Computed values

Compound & Space group & Theory & Remark & Result & experiment \\
\hline
cubic Ga2Ho & Fd-3m & DFT (PBEsol) & - & volume 18.7 Å³/atom & Ga2Ho (P6/mmm): volume = 20.51 Å³/atom (diffraction) \\
monoclinic GeIn2S4 & C2/m & mTASK & doubtful & hole mass (harmonic mean over directions) 0.441 m_e & - \\